First-principles data

According to mTASK, a neutral Pb-site vacancy (V_{Pb}) in lead telluride PbTe2 [No. 205] (24-atom cell) has a calculated largest E_g near the Fermi energy of 0.935 eV and a calculated E_gap (HOMO-LUMO) of 0.000 eV. At the M06-SX level, a neutral F interstitial defect (F_{i}) in K3GeSe3 [No. 12] (28-atom cell) shows a calculated largest E_g near the Fermi energy of 2.040 eV, a total magnetization of the cell of 1 Bohr magnetons and a maximum site-projected spin moment of 0.301 Bohr magnetons. According to vdW-DF2, a Sb dopant on a Ca site (Sb_{Ca}) in pyrochlore Ca2Ta2O7 (1 in 8) has a calculated largest E_g near the Fermi energy of 1.988 eV and a calculated E_gap (HOMO-LUMO) of 0.000 eV. At the r2SCAN0 level, a Nb dopant on an Ag site (Nb_{Ag}) in 2H delafossite AgAlO2 (1 in 8) (remark: doubtful: the moment doesn't fit the electron count, so bands are partly filled on this k-mesh) shows a calculated largest E_g near the Fermi energy of 0.207 eV, a calculated E_gap (HOMO-LUMO) of 0.000 eV, a total magnetization of the cell of 1 Bohr magnetons and a maximum site-projected spin moment of 0.766 Bohr magnetons. When undoped AgAlO2 (Pna21) is measured, the band gap is 2.83 eV. According to HSE06, a Pt dopant on a Ca site (Pt_{Ca}) (11-fold site) in Ca3SiO [No. 74] (1 in 18) has a calculated largest E_g near the Fermi energy of 0.570 eV and a calculated E_gap (HOMO-LUMO) of 0.000 eV. In the lab, undoped Ca3SiO (Imma) shows a band gap of 0.87 eV (powder, diffuse reflectance). According to MVS, langasite-type Ba3Fe3Si2NbO14 (remark: not the ground state) has a calculated largest E_g near the Fermi energy of 2.040 eV and a calculated E_gap (HOMO-LUMO) of 2.040 eV. According to HSE06, a Hg dopant on an Au site (Hg_{Au}) in potassium gold carbide KAuC2 [No. 123] (1 in 8) has a calculated largest E_g near the Fermi energy of 2.497 eV and a calculated E_gap (HOMO-LUMO) of 0.000 eV. At the r²SCAN level, neutral antisite P on the As sublattice (P_{As}) in B3PAsSb [No. 8] (36-atom cell) shows a calculated largest E_g near the Fermi energy of 0.818 eV and a calculated E_gap (HOMO-LUMO) of 0.818 eV. At the r²SCAN level, a neutral Ga vacancy (site 2 of 2) in InGa2Al3P6 [P3m1] (48-atom cell) (remark: doubtful: the moment doesn't fit the electron count, so bands are partly filled on this k-mesh) shows a calculated largest E_g near the Fermi energy of 1.198 eV and a calculated E_gap (HOMO-LUMO) of 0.000 eV. At the HSEsol level, a P dopant on an O site (P_{O}) (site 1 of 3) in a sheet of AsO2 (1 in 16) (remark: doubtful) shows a calculated largest E_g near the Fermi energy of 2.217 eV. At the PBEsol level, a neutral Te vacancy (next to 3 Cu and 1 Ta) in Cu6TaVTe8 [P-4m2] (32-atom cell) shows a calculated largest E_g near the Fermi energy of 0.514 eV and a calculated E_gap (HOMO-LUMO) of 0.514 eV. At the PBEsol level, In substituting for Al in chalcopyrite CuAlSe2 [I-42d] (1 in 8) shows a calculated largest E_g near the Fermi energy of 0.722 eV and a calculated E_gap (HOMO-LUMO) of 0.722 eV. Measurements on undoped CuAlSe2 (chalcopyrite, I-42d) find a band gap of 2.71 eV. According to PBEsol, a 2D sheet of Ge2PtS2Te2 has a calculated largest E_g near the Fermi energy of 0.915 eV and a calculated E_gap (HOMO-LUMO) of 0.915 eV. At the DSH level, a neutral Sn vacancy in Cd3Sn3WO12 [R3] (38-atom cell) (remark: doubtful) shows a calculated largest E_g near the Fermi energy of 3.046 eV. At the TASK level, a W dopant on a Cr site (W_{Cr}) in potassium chromium oxide K2Cr2O7 [No. 15] (1 in 8) shows a calculated largest E_g near the Fermi energy of 3.337 eV and a calculated E_gap (HOMO-LUMO) of 3.337 eV. At the r²SCAN level, a neutral Sr-site vacancy (V_{Sr}) (8-fold site) in Sr2AlGeAs [No. 2] (30-atom cell) shows a calculated largest E_g near the Fermi energy of 0.622 eV and a calculated E_gap (HOMO-LUMO) of 0.622 eV. According to HSE06, V substituting for Mo in ZnMoO4 [P21/c] (1 in 4) has a calculated largest E_g near the Fermi energy of 3.969 eV, a calculated E_gap (HOMO-LUMO) of 1.285 eV, a total magnetization of the cell of 1 Bohr magnetons and a maximum site-projected spin moment of 0.426 Bohr magnetons. In experiments on undoped ZnMoO4 (wolframite, P2/c), the band gap is 3.22 eV. At the SCAN0 level, the zinc manganese tin oxide ZnMn2SnO6 [No. 146] (remark: doubtful) shows a calculated largest E_g near the Fermi energy of 2.200 eV. According to HSE06, a Ni dopant on a Mg site (Ni_{Mg}) (site 2 of 3) in modified spinel Mg2SiO4 (1 in 16) has a calculated largest E_g near the Fermi energy of 5.656 eV, a calculated E_gap (HOMO-LUMO) of 5.656 eV, a total magnetization of the cell of 2 Bohr magnetons and a maximum site-projected spin moment of 1.735 Bohr magnetons. As measured, undoped Mg2SiO4 (forsterite, Pnma) has an optical gap of 7.5 eV (single crystal, onset of absorption, possibly excitonic, band gap may be higher, optical transmission). At the HSE06 level, InGa5As3Sb3 [No. 1] shows a calculated largest E_g near the Fermi energy of 0.666 eV and a calculated E_gap (HOMO-LUMO) of 0.666 eV. According to HSE06, a neutral Se-site vacancy (V_{Se}) (site 5 of 7) in Cd4Zn4Se7Te [No. 6] (32-atom cell) has a calculated largest E_g near the Fermi energy of 1.652 eV and a calculated E_gap (HOMO-LUMO) of 1.652 eV. At the GW (G0W0@r2SCAN) level, the hafnium tungsten oxide HfWO5 [No. 9] shows a calculated largest E_g near the Fermi energy of 3.956 eV and a calculated E_gap (HOMO-LUMO) of 3.956 eV. According to HSE06, In substituting for Ca in orthorhombic CaTiO3 [Pnma] (1 in 8) has a calculated largest E_g near the Fermi energy of 4.056 eV and a calculated E_gap (HOMO-LUMO) of 0.000 eV. In the lab, undoped CaTiO3 (Pnma) shows a band gap of 3.4 eV (ceramic, approximate). At the HSE06 level, 3R-CuGaO2 shows a calculated largest E_g near the Fermi energy of 2.418 eV and a calculated E_gap (HOMO-LUMO) of 2.418 eV. Measurements on CuGaO2 (R-3m) find a band gap of 2.55 eV (powder, optical absorption). At the HISS level, an In dopant on a B site (In_{B}) (3-fold site) in α-LaB3O6 (1 in 12) (remark: doubtful: the cell isn't fully relaxed) shows a calculated largest E_g near the Fermi energy of 7.053 eV and a calculated E_gap (HOMO-LUMO) of 7.053 eV. At the r2SCANh level, SnGe11Si2 [No. 8] shows a calculated largest E_g near the Fermi energy of 0.441 eV and a calculated E_gap (HOMO-LUMO) of 0.441 eV. At the GW (G0W0@r2SCAN) level, Mg substituting for Mo in scheelite-type BaMoO4 [I41/a] (1 in 4) (remark: doubtful: the result may owe much to the strain of another method's geometry) shows a calculated largest E_g near the Fermi energy of 2.992 eV and a calculated E_gap (HOMO-LUMO) of 2.992 eV. In the lab, undoped BaMoO4 (scheelite, I41/a) shows an optical gap of 4.5 eV (powder, ball-milled 5 h at 500 rpm, crystallite size 24 nm, UV-Vis absorption). At the r²SCAN level, an As dopant on a S site (As_{S}) (site 2 of 2) in strontium calcium sulfide SrCa5S6 [No. 12] (1 in 24) shows a calculated largest E_g near the Fermi energy of 1.671 eV and a calculated E_gap (HOMO-LUMO) of 0.548 eV. According to PBE0, Cd3Hg3S5Te [Cm] has a calculated largest E_g near the Fermi energy of 1.891 eV and a calculated E_gap (HOMO-LUMO) of 1.891 eV. According to PBEsol, ZnInAlTe4 [I-4] has a calculated largest E_g near the Fermi energy of 1.019 eV and a calculated E_gap (HOMO-LUMO) of 1.019 eV. According to r2SCAN+D3(BJ), an Al dopant on a Sb site (Al_{Sb}) in Sb2Se2Te [No. 166] (1 in 26) has a calculated largest E_g near the Fermi energy of 0.676 eV and a calculated E_gap (HOMO-LUMO) of 0.676 eV. At the HSEsol level, a neutral H-site vacancy (V_{H}) in antiperovskite Na3TeH (40-atom cell) shows a calculated largest E_g near the Fermi energy of 1.374 eV, a calculated E_gap (HOMO-LUMO) of 1.083 eV, a total magnetization of the cell of 1 Bohr magnetons and a maximum site-projected spin moment of 0.021 Bohr magnetons.